DFT results

NaCl-type cadmium selenide (-1% biaxial strain in the (001) plane) was studied in HSE12, where its cell volume per atom equals 22.6 Å³/atom. When unstrained CdSe (P63mc) is measured, the volume is 28.05 Å³/atom (diffraction).
cubic ZrAuGa (F-43m) was studied in DFT-r2SCAN, where its calculated band gap equals 0.79 eV.
Within DFT-PBEsol, rhombohedral Fe2Co2Al (R-3m) is found to have a lowest ω_opt(Γ) (< 0 if imaginary) of 216.7 cm⁻¹.
trigonal Ba3SnTi2O9 (P-3m1) was studied in SevenNet-0 (machine-learned potential), where its lowest ω_opt(Γ) (< 0 if imaginary) equals -106.5 cm⁻¹.